Simulation summary

Formula, Space group, System, Method, Remark, Result, measured
Fe₃GaO₆ (iron gallium oxide), P1̄, -, r2SCAN+U, -, density 5.03 g/cm³; energy above competing phases 29 meV/atom, -
CaV₂O₆ (calcium vanadium oxide), C2/m, -, r2SCAN+rVV10, -, shear modulus 52 GPa; Young's modulus 130 GPa, -
Y6Rh5Cu, Cmmm, (010) surface, DFT (r2SCAN), -, surface energy 1.26 J/m², -
Ra₂Ba₃AuSb₃ (radium barium gold antimonide), P6₃/mcm, -, DFT (r2SCAN), -, formation energy -1.18 eV per atom, -
chalcopyrite CuAlTe₂, -, -, the RPA on the volume (on r2SCAN's orbitals), -, volume by the RPA 27.48 Å³ per atom, -
Cs5NiPt3, P-62m, -, DFT (r2SCAN), the magnetic order is undecided, largest atomic moment 0.88 μB; magnetisation 0.00 T; lead of parallel spins over the best other order -0.7 meV per magnetic atom, -
Ti2TcO6, P2/m, -, DFT (r2SCAN), -, largest atomic moment 1.54 μB; magnetisation 0.00 T, -
hexagonal Fe₂P, -, -, DFT (r2SCAN), -, largest atomic moment 2.46 μB; magnetisation 1.11 T; size of the spin polarisation at Fermi level 62 %; lead of parallel spins over the best other order 35 meV per magnetic atom, "ordered moment = 2.2 μB (for Fe, the largest, at the site with five P neighbours, by neutron diffraction), saturation moment per atom = 0.98 μB (single crystal, 4.2 K, magnetization along the principal axes)"
CoGa₂ intermetallic, P4/mmm, (100) surface plane, DFT (r2SCAN), -, work function 4.37 eV, -
Al2Te3, C2/m, -, r2SCAN+rVV10, -, formation energy -0.49 eV per atom, "Al2Te3 (phase not stated): formation enthalpy = -78 kcal/mol (298 K, combustion microbomb calorimetry)"
V₂GaC (vanadium gallium carbide), P6₃/mmc, -, DFT (r2SCAN), -, formation energy -0.59 eV per atom, -
Nb₂V₅MnSiB₄, Imm2, -, DFT (r2SCAN), the magnetic order is undecided, magnetic moment 0.00 μB per atom, -